compound	space group	system	observed	functional	remark	result
Mn2FeNi5	Pmmm	-	-	PBEsol	-	ΔHf -0.03 eV per atom
ordered W0.5Mo0.5Se2	-	nanosheet, +3% biaxial strain in its plane	-	HSE03	-	VBM depth below vacuum 5.64 eV
LuMg8Rb2Sb8Y	No. 12	+2% biaxial strain in the (001) plane	-	PBEsol	-	directionally averaged hole effective mass (harmonic mean) 0.199 mₑ; E_strain 5.240 meV atom⁻¹; average in-plane stress (σxx + σyy)/2 (tensile > 0) 1.418 GPa
α-silicon nitride	-	+2% biaxial strain in the (0001) plane	unstrained Si3N4 (P31c): optical gap 5.6 eV (powder, diffuse reflectance edge)	PBE+D4	-	theoretical Eg 4.29 eV
cubic germanium telluride	-	-	-	HSE06	-	theoretical Eg^dir 0.346 eV
CdCl2-type nickel chloride	-	-3% biaxial strain in the (0001) plane, other dimensions held	-	PBE+D3(BJ)	without LO-TO splitting	top zone-centre optical mode 272 1/cm
CNTiZr	No. 123	-	-	r2SCAN	-	atomic volume 11.4 A^3/atom
cobalt aluminide	No. 187	-	-	revPBE	-	atomic volume 12.6 A^3/atom